Simulation summary

cryolite (Na3AlF6)
functional: DFT (r2SCAN)
volume: 11.5 Å³ per atom
observed: volume = 11.79 Å³/atom (295 K, diffraction)

Fe2Ni [Pnma]
functional: DFT (r2SCAN)
energy of formation: -0.03 eV per atom

Ba3RhAs3 [Cmme, No. 67]
functional: DFT (r2SCAN)
theoretical band gap: 0.00 eV

BaNiN [Pnma, No. 62], double counting: following, bands: r2scan, kelvin: 600
functional: r2SCAN+DMFT at 600 K, paramagnetic
paramagnet's gap by DMFT: 0.0 eV
mass enhancement by DMFT: 1.42
electronic heat capacity coefficient γ by DMFT, per formula unit: 4.9 mJ/(mol K²)
paramagnet's largest lasting local moment along one axis by DMFT: 0.17 μB
largest instantaneous local moment along one axis by DMFT: 1.00 μB

CaTiP2O6 [P-1, No. 2]
functional: r2SCAN+U
largest atomic moment: 0.66 μB
magnetisation: 0.00 T
lead of parallel spins over the best other order: -3 meV per magnetic atom

NiPd3Cu2 [P-3m1, No. 164]
functional: DFT (PBEsol)
largest atomic moment: 0.82 μB
magnetisation: 0.20 T
size of the spin polarisation at Fermi level: 67 %
lead of parallel spins over the best other order: 14 meV per magnetic atom

ScGaHfO5 [C2/c]
functional: DFT (r2SCAN)
volume: 11.9 Å³ per atom

Sr2Pd2O5 [P2_1/m, No. 11]
functional: DFT (r2SCAN)
density: 6.43 g/cm³
cohesive energy: 4.57 eV/atom

Ti9PbSi2C6 [P63/mcm]
functional: DFT (r2SCAN)
net moment: 0.00 μB per atom

LaWO5 [P1, No. 1]
functional: r2SCAN+rVV10
energy of formation: -2.78 eV per atom

Co6InN3 [Cm, No. 8]
functional: DFT (r2SCAN)
remark: the magnetic order is undecided
net moment: 0.03 μB per atom

EuTiCr3As5 [P4/nmm, No. 129]
functional: DFT (r2SCAN)
density: 6.48 g/cm³
energy above competing phases: 329 meV/atom
cohesive energy: 3.58 eV/atom
states at Fermi level: 0.64 per eV per atom

Zr2Ir3Pt3(10-10) [P6_3/mmc, No. 194]
functional: DFT (r2SCAN)
surface energy: 2.44 J/m²

Zn2BeSe3 [P3_1, No. 144]
functional: HSE06, on r2SCAN+rVV10's cells
change in the HSE06 band gap for 1% of stretch in the plane: -144 meV

Mg2VO3 [P-3m1, No. 164]
functional: r2SCANh
volume: 9.4 Å³ per atom

rocksalt CaTe(100)
functional: r2SCAN+rVV10
surface energy: 0.46 J/m²